## NbTi2C3 in P63/mmc, No. 194
r²SCAN results
V/N: 10 A^3/atom

## CsNaRhH5 in Pma2
r²SCAN results
V/N: 15 A^3/atom

## SnMgAg2S4 in P2/m, No. 10
r²SCAN+rVV10 results
V/N: 19 A^3/atom

## Be2VO3F3 in I212121
r²SCAN results
V/N: 15 A^3/atom

## La2O2BrCl in P4mm
r²SCAN results
V/N: 21 A^3/atom

## Au2LiBr4 in P-42m, No. 111
rev-vdW-DF2 results
V/N: 30 A^3/atom

## PaThC2 in R-3m, No. 166
r²SCAN results
V/N: 18 A^3/atom

## dipotassium triselenide in Immm, No. 71
r²SCAN+rVV10 results
V/N: 28 A^3/atom
measured: K2Se3 (Cmc21): volume 30.89 Å³/atom (diffraction)

## AgTlTe in P213, No. 198
r²SCAN results
V/N: 31 A^3/atom
measured: AgTlTe (Pnma): volume 27.63 Å³/atom (diffraction)

## InMg3Sb3 in P2/m, No. 10
r²SCAN results
V/N: 31 A^3/atom

## ThLuSe4 in P4mm, No. 99
optB86b-vdW results
V/N: 24 A^3/atom

## RhLi2Si2 in I41/amd, No. 141
r²SCAN results
V/N: 14 A^3/atom